First-principles data

Within GW (G₀W₀@HSE06), MgZn3O4 (I-42m, no. 121) (+0.5% uniaxial strain along [100]) is found to have a calculated energy gap of 3.80 eV. Experiment gives MgZn3O4 (alloy, P63mc) a band gap of 3.83 eV (film, optical absorption).
Nb3Cu2 (I4/mmm, no. 139) was studied in r2SCAN, where its calculated energy gap equals 0.00 eV.
ZnCdSn2P3As (P1, no. 1) was studied in MACE-MPA-0 (machine-learned potential), where its B0 equals 64 GPa.
Within SevenNet-0 (machine-learned potential), Pd3In (Pm-3m) (+0.8% uniaxial strain along [110]) is found to have a lowest zone-center optical phonon frequency (negative if imaginary) of 99.55 cm⁻¹.
Within MN15, Cs3AuIBr (Imm2) is found to have a calculated energy gap of 4.63 eV.
Ca2PtP (Amm2, no. 38) was studied in PBEsol, where its lowest zone-center optical phonon frequency (negative if imaginary) equals 81.12 cm⁻¹, its EPC constant λ equals 0.493 and its mean free path of electrons at 300 K equals 4.176 nm.
GaAl4P5 (R3m, no. 160) (on the lattice of GaAl4As5) was studied in r2SCAN, where its calculated energy gap equals 2.03 eV.
Sr2ZnSe2F2 (P-4m2, no. 115) was studied in SevenNet-l3i5 (machine-learned potential), where its B0 equals 53 GPa.
K4H2O2BrCl (Pm, no. 6) was studied in PBEsol, where its B0 equals 19 GPa.
Within r2SCAN+SOC, Pb3HgSeTe3 (Amm2, no. 38) is found to have a cell volume per atom of 33.9 A^3/atom.
InGa2AlAs4 (Pmm2, no. 25) was studied in evGW0@PBEsol, where its calculated direct band gap equals 1.248 eV.
Within TASK, CdHg2MnS4 (Cm) (remark: not the ground state) is found to have a calculated energy gap of 1.10 eV.